crystal, space group, case, method, remark, result, measured
tetragonal BaCdF₄, "P4/mmm, No. 123", -, PET-MAD-S 1.6 (machine-learned potential), without LO-TO splitting, ω_max(Γ) 368 1/cm, -
MnP-type PtSi, -, uniaxial strain ε = +2% along [010], DFT-PBE, -, mean atomic volume 15.5 Å³ per atom, unstrained PtSi (Pnma): volume = 14.95 Å³/atom (diffraction)